[r2SCAN+rVV10 with HSE06 band edges] AgMg2AlSe4 (space group I-42m), N on Se's site, in the growth that favours it most (remark: further charges may be stable): energy of formation for net charge 0 with the electron chemical potential at the VBM = 3.27 eV, energy of formation for net charge -1 with the electron chemical potential at the VBM = 4.01 eV
[r2SCAN with HSE06 band edges] Ba₃In₂O₆ (space group I4/mmm), K_Ba, atomic position 4e: 0, 0, 0.18 (remark: further charges may be stable): 300 K emission peak width (FWHM) for capture of a CBM electron by the 0 charge state = 0.51 eV
[DFT-HSE06] kiddcreekite Cu₆SnWS₈, (110) face, terminated by a half layer of Cu₄S₄ over Cu₂SnWS₄, from the bulk band edges: VBM depth below vacuum = 5.65 eV
[r2SCAN on a learned potential's paths] Ruddlesden–Popper Sr3Ti2O7 (space group I4/mmm), Sr migration by the vacancy mechanism, charge: 2, path: the easiest that leads in all three directions: activation energy for migration in all three dimensions = 4.56 eV
[DFT-r2SCAN] Ba₆PtRu₂O₁₂Cl₂ (space group P3̄m1), (0001) face, terminated by Cl over Ba: surface energy = 0.18 J/m²
[DFT-r2SCAN] face-centered cubic Pt, (111) face, terminated by Pt over Pt: surface energy = 1.68 J/m²; vs experimental value: Pt (Fm-3m): mean surface energy 2.49 J/m² (by extrapolating the liquid's surface tension to 0 K)
[DFT-r2SCAN] HoCo₂In (space group Pmma), (100) face, terminated by a half layer of Co over HoCoIn: tensile surface stress τ averaged over in-plane directions = 2.1 N/m
[r2SCAN with HSE06 band edges] LiSi₂N₃ (space group Cmc2₁), Si_Li: transition level ε(3+/2+) measured from the VBM = 2.71 eV, transition level ε(3+/2+) measured down from the CBM = 3.80 eV, transition level ε(2+/+) measured from the VBM = 2.83 eV, transition level ε(2+/+) measured down from the CBM = 3.68 eV, transition level ε(+/0) measured from the VBM = 3.83 eV, transition level ε(+/0) measured down from the CBM = 2.67 eV
[DFT-HSE06] monoclinic ZrO₂ (space group P2₁/c), N_O–Y_Zr center (remark: N_O–Y_Zr(+6) has rearranged away from the named sites; the host may rearrange around N_O–Y_Zr(+6); N_O–Y_Zr(+6) may not be converged; the host may rearrange around Y_Zr(+1)): Eb (Fermi level at the host's own trapped hole's level, positive means attraction) = 1.05 eV
[DFT-HSE06] Sr₃NiScO₆ (space group C2/c), (001) face, terminated by a half layer of Ni over O, from the bulk band edges: conduction band minimum below the vacuum level = 3.23 eV
[DFT-r2SCAN] BaSiF₆ (space group R3̄m): ΔE_hull = 0.0 meV/atom, cohesive energy of the solid = 5.34 eV/atom, theoretical density = 4.44 g cm⁻³; vs experimental value: density 4.29 g/cm³ (294 K)
[DFT-HSE06] ZnS, interstitial B diffusion, zinc-blende, 3+ charge state (remark: this method missed its lab check): E_mig for diffusion in three dimensions = 1.30 eV